Simulation summary

In experiments on CrSi2 (P6222), the volume is 12.02 Å³/atom (diffraction).
Task: estimate the DFT-HSE06 result for C40 CrSi2 (space group P6222).
Answer: volume per atom 11 Å^3/atom

Q: What does DFT-r2SCAN give for orthorhombic CdPb<sub>3</sub>Tm<sub>2</sub> (space group Cmmm)?
A: The modulus of rigidity (G) is 26 GPa and the Young's modulus of elasticity is 68 GPa.

Task: estimate the r2SCAN+rVV10 result for monoclinic Bi<sub>4</sub>Na<sub>2</sub>O<sub>7</sub> (space group C2/c).
Answer: calculated band gap 3.0 eV

Q: What does r2SCAN+rVV10, with independent particles give for trigonal Au<sub>2</sub>BiCa<sub>3</sub> (space group P-3m1)?
A: The 365 nm k value of the film is 2.02 and the optical constant n of the film at a wavelength of 365 nm is 1.67.

Task: estimate the r2SCAN+U result for orthorhombic ordered W<sub>0.5</sub>Mo<sub>0.5</sub>O<sub>2</sub> (space group Cmmm) (remark: without LO-TO splitting).
Answer: highest-frequency Γ mode without LO–TO splitting 772 cm⁻¹

Task: estimate the DFT-r2SCAN result for Sr3LaMn2O8 (space group Amm2).
Answer: calculated density 5.76 g cm⁻³, E<sub>compound</sub> − E<sub>competing</sub> phases -12 meV atom⁻¹, cohesive energy per atom 5.67 eV atom⁻¹ and density of states at the Fermi level 0.06 per eV per atom

Task: estimate the DFT-r2SCAN result for cubic CrSi (space group P2<sub>1</sub>3) (remark: the magnetic order is undecided).
Answer: max. atomic moment 2.04 μB, saturation magnetic polarisation J<sub>s</sub> 0.28 T, absolute value of the spin polarization at E<sub>F</sub> 6 % and magnetic energy difference ΔE = E<sub>other</sub> − E<sub>FM</sub> (lowest-energy other order) -21 meV per magnetic atom

Task: estimate the DFT-r2SCAN result for orthorhombic Ru<sub>2</sub>Ta (space group Pnma).
Answer: calculated density 14.11 g cm⁻³, E<sub>compound</sub> − E<sub>competing</sub> phases 41 meV atom⁻¹, cohesive energy per atom 7.17 eV atom⁻¹ and density of states at the Fermi level 0.62 per eV per atom

Q: What does DFT-r2SCAN give for hexagonal AsCuSr (space group P6<sub>3</sub>/mmc)?
A: The largest principal value of the r2SCAN BTE lattice thermal conductivity tensor at 300 K is 6.06 W m⁻¹ K⁻¹.

Q: What does r2SCAN+rVV10 give for the (11-20) face of rhombohedral As<sub>4</sub>Ga<sub>4</sub>HgSe (space group R3m)?
A: The ionisation energy is 5.3 eV.

Q: What does r2SCAN+U give for the (11-20) face of rhombohedral Mn<sub>3</sub>O<sub>6</sub>W (space group R-3) (remark: may be polar)?
A: The surface energy σ is 1.2 J m-2.

Q: What does DFT-HSE06 give for orthorhombic In<sub>2</sub>S<sub>3</sub> (space group Imm2)?
A: The magnetic moment is 0.0 μB per atom.

Measurements on S2Si (Ibam) find a cohesive energy of 4.21 eV per atom (heats of formation). Measurements on S2Si (orthorhombic, Ibam) find a density of 2.02 g/cm³.
Q: What does DFT-r2SCAN give for tetragonal S<sub>2</sub>Si (space group I-42d)?
A: The calculated density is 2.28 g cm⁻³, the E<sub>compound</sub> − E<sub>competing</sub> phases is 22 meV atom⁻¹ and the cohesive energy per atom is 4.26 eV atom⁻¹.

Task: estimate the r2SCAN+rVV10 result for orthorhombic Ba<sub>3</sub>In<sub>2</sub>Rh<sub>2</sub> (space group Pbcm).
Answer: ratio of the second-largest to the largest principal plasma energy 0.92, total solar absorptance of a smooth, flat surface 45 %, T<sub>vis</sub> (daylight, 200 nm thick film) 0.00 %, −Re(ε)/Im(ε) at a wavelength of 555 nm 0.33, reflectivity R(λ = 555 nm) 54 % and polarization contrast in reflectance at 555 nm 13 points

Q: What does DFT-r2SCAN give for CrB-type GeY (space group Cmcm)?
A: The calculated density is 5.90 g cm⁻³, the E<sub>compound</sub> − E<sub>competing</sub> phases is -36 meV atom⁻¹, the cohesive energy per atom is 4.98 eV atom⁻¹ and the density of states at the Fermi level is 0.44 per eV per atom.

Q: What does DD-r2SCANH with spin-orbit coupling give for orthorhombic BaMgTe<sub>2</sub> (space group Pnma)?
A: The offset of the lowest direct gap above the band gap computed with DD-r²SCANH is 0.00 eV.